Q: What does r2SCAN give for CuSc3N2S2 [P-4m2, no. 115] (fixed CuIn3N2S2 cell)?
A: The calculated VBM–CBM gap is 0.5 eV.

Q: What does HSE06 give for SrMg2Se3 [Immm, no. 71] (fixed CaMg2Se3 cell)?
A: The calculated VBM–CBM gap is 3.0 eV.

Task: estimate the PBEsol+D3(BJ) result for BaZnAsI [R-3m, no. 166].
Answer: calculated VBM–CBM gap 0.5 eV

Q: What does HSE06 give for CoNiO3 [R-3, no. 148]?
A: The calculated VBM–CBM gap is 0.0 eV.

Task: estimate the HSE06 result for W4Al3 [I4/mmm, no. 139].
Answer: calculated VBM–CBM gap 0.0 eV

Task: estimate the HSE12s result for TiMoC2 [R3m].
Answer: calculated VBM–CBM gap 0.0 eV

Task: estimate the TASK result for Rb2KInBr4 [P2/m] (-1% uniaxial strain along [001]).
Answer: calculated VBM–CBM gap 4.9 eV

Q: What does PBEsol give for MgInAlTe4 [I-4, no. 82] (under uniaxial strain of +2% in the [100] direction)?
A: The calculated VBM–CBM gap is 1.3 eV.

Q: What does HSE06 give for PdGa [Pnma, no. 62]?
A: The calculated VBM–CBM gap is 0.0 eV.

Q: What does SCAN+rVV10 give for CsMg4As3 [P4/mmm, no. 123]?
A: The calculated VBM–CBM gap is 1.5 eV.

Task: estimate the HLE17 result for LiCu2PSe4 [I-42m, no. 121].
Answer: calculated VBM–CBM gap 1.3 eV

Q: What does HSE12 give for CrIrS [Cmcm]?
A: The calculated VBM–CBM gap is 0.0 eV.

Task: estimate the PBEsol+U+SOC result for FeBiO4 [Cmmm, no. 65].
Answer: calculated VBM–CBM gap 0.0 eV

Task: estimate the r2SCAN result for SrAu3Ag2 [P6/mmm, no. 191].
Answer: calculated VBM–CBM gap 0.0 eV

Q: What does r2SCANh give for LiTlSSe [Cc, no. 9]?
A: The calculated VBM–CBM gap is 1.9 eV.

Task: estimate the HSE06 result for Lu2Y2GaN5 [R-3m, no. 166] (fixed Lu2In2GaN5 cell).
Answer: calculated VBM–CBM gap 1.2 eV

Q: What does PBEsol give for Mg6PbO8 [Fm-3m]?
A: The calculated VBM–CBM gap is 2.3 eV.

Task: estimate the GW (G0W0@PBE) result for wurtzite zinc telluride.
Answer: calculated VBM–CBM gap 2.3 eV
Experimentally, ZnTe (P63mc) has a band gap of 2.3 eV (nanostructure, micro-photoluminescence of single nanowires at room temperature).

Q: What does LDA give for strontium stannate (SrSnO3) [Cmcm, no. 63]?
A: The calculated VBM–CBM gap is 2.4 eV.
In experiments on SrSnO3 (Pnma), the band gap is 4.16 eV.

Task: estimate the HSE06 result for MgHg3SeTe3 [R3m, no. 160] (fixed MgCd3SeTe3 cell).
Answer: calculated VBM–CBM gap 0.4 eV

Q: What does SCAN give for K2CaPbBr6 [R3]?
A: The calculated VBM–CBM gap is 4.2 eV.

Q: What does optB88-vdW give for KAgCdS2 [P2/c, no. 13]?
A: The calculated VBM–CBM gap is 1.9 eV.
As measured, KAgCdS2 (alloy, P-3m1) has a band gap of 1.92 eV (diffuse reflectance).

Task: estimate the GAM result for lead(II) telluride (PbTe) [P63/mmc, no. 194] (under uniaxial strain of +0.8% in the [11-20] direction).
Answer: calculated VBM–CBM gap 0.2 eV
Experiment gives unstrained PbTe (phase not stated) a band gap of 0.31 eV (300 K, at L point).

Task: estimate the DD-r2SCANH result for chalcopyrite magnesium silicon phosphide [I-42d, no. 122] (under uniaxial strain of -2.25% in the [001] direction).
Answer: calculated VBM–CBM gap 2.0 eV
In the lab, unstrained MgSiP2 (I-42d) shows a band gap of 2.2 eV.

Task: estimate the DD-r2SCANH result for Li3TaSe2Te2 [Cmm2, no. 35] (under uniaxial strain of +0.75% in the [010] direction).
Answer: calculated VBM–CBM gap 3.8 eV

Q: What does rev-vdW-DF2 give for V2AgCu [P4mm, no. 99]?
A: The calculated VBM–CBM gap is 0.0 eV.

Q: What does HSE06 give for Al2CO [R-3m] (+1% biaxial strain in the (11-20) plane)?
A: The calculated VBM–CBM gap is 1.6 eV.

Task: estimate the optB86b-vdW result for CsRbNa4Cu2S4 [Cmmm].
Answer: calculated VBM–CBM gap 2.0 eV

Q: What does TPSS give for RhRu [Pm-3m] (on the lattice of RhAl)?
A: The calculated VBM–CBM gap is 0.0 eV.

Task: estimate the PBEsol result for BaSr2Tl3S3Cl3 [Cm, no. 8] ((001) in-plane biaxial strain of -1%).
Answer: calculated VBM–CBM gap 2.6 eV

Q: What does LDA give for Sr2Au [Fm-3m] (on the lattice of Sr2Ir)?
A: The calculated VBM–CBM gap is 0.0 eV.

Task: estimate the HSE06 result for MgLu2GeO6 [R3, no. 146].
Answer: calculated VBM–CBM gap 6.0 eV